- SnGe5Si (space group P-1): r2SCAN meta-GGA volume per atom 23.9 A^3/atom
- ZnGaBiSe (space group P3m1): r²SCAN+D4 volume per atom 27.1 A^3/atom
- Sr3ScInSb4 (space group Cc): r2SCAN meta-GGA volume per atom 35.2 A^3/atom
- Ta2Ru3 (space group C2/m): r2SCAN meta-GGA volume per atom 15.3 A^3/atom
- Ti2VMn (space group Fm-3m): revTPSS volume per atom 14.0 A^3/atom
- W2MnB2 (space group P4/mbm): r2SCAN meta-GGA volume per atom 10.6 A^3/atom [measured: volume = 10.58 Å³/atom (diffraction)]
- Zn2V2O7 (space group P-1): r2SCAN meta-GGA volume per atom 11.6 A^3/atom [measured: Zn2V2O7 (C2/m): volume = 12.71 Å³/atom (diffraction)]
- Al5N4 (space group I-4m2): r2SCAN meta-GGA volume per atom 11.3 A^3/atom